Task: estimate the PBEsol result for ordered CsGeCl1.5Br1.5 (P-4m2, no. 115) (pressure: 1 GPa).
Answer: calculated E_gap 0.6 eV

Q: What does rigid-ion Morse (force field) give for Sr3ZrTi2O9 (P-3m1, no. 164)?
A: The V/N is 13 Å^3/atom.

Task: estimate the PBEsol result for ZrV2 (Fd-3m, no. 227) (at the lattice parameters of ZrFe2).
Answer: bulk modulus K 249 GPa

Task: estimate the PET-OMAD-S (machine-learned potential) result for In2GaP3 (Cm, no. 8) (biaxial ε∥ = -1%, (001) plane).
Answer: V/N 23 Å^3/atom

Measurements on NbS2 (P-3m1) find a = 3.42, c = 5.938 Å (film, 293 K, synchrotron powder XRD). Measurements on NbS2 (R3m) find a density of 4.54 g/cm³.
Q: What does PBE+D3(BJ) give for niobium disulfide (P-3m1, no. 164)?
A: The lattice parameter a is 3.317 Å, the lattice constant c is 5.727 Å, the crystal density is 4.777 g/cm^3 and the mean nearest-neighbour distance is 2.467 Å.

Task: estimate the PBEsol result for a 2D sheet of ordered TiSe0.25S1.75 (uniaxial Δa/a0 = +0.75%, with a the shortest lattice vector) (remark: doubtful: the cells may differ in a second way, such as a distortion that only some of them made, so their differences needn't come from the stated change).
Answer: mean nearest-neighbour distance 2.382 Å, shortest Se–neighbor distance in the first coordination shell 2.481 Å, d_max from Se to its first coordination shell 2.587 Å and resulting in-plane strain in the transverse direction -0.241 %

Task: estimate the GFN1-xTB (tight binding) result for Ga2AlP3 (Cc, no. 9) (+2.25% strain along [001], no Poisson relaxation).
Answer: ΔE vs. the undeformed cell 4.298 meV per atom and axial stress under uniaxial loading (tensile positive) 2.727 GPa

Q: What does GW (G₀W₀@PBE) give for MgCdSSe (P3m1)?
A: The calculated minimum direct energy gap is 2.987 eV.

Q: What does LDA give for Zn3SeTe2 (P3m1, no. 156)?
A: The bulk modulus K is 60 GPa.

When GeO2 (P42/mnm) at ambient pressure is measured, the volume is 9.26 Å³/atom (diffraction).
Task: estimate the SevenNet-0 (machine-learned potential) result for germanium dioxide (P41212, no. 92) (pressure: 6 GPa) (remark: doubtful: it relaxed to a cell whose proportions differ from the given one's by over 8%).
Answer: V/N 13 Å^3/atom

Q: What does PBEsol give for a 2D sheet of ordered AlSe0.75S0.25?
A: The conduction band minimum below the vacuum level is 4.1 eV.

Q: What does LDA give for CoNi7Ge4Si4 (Pm, no. 6) (biaxial ε∥ = +2%, (010) plane)?
A: The calculated E_gap is 0.0 eV.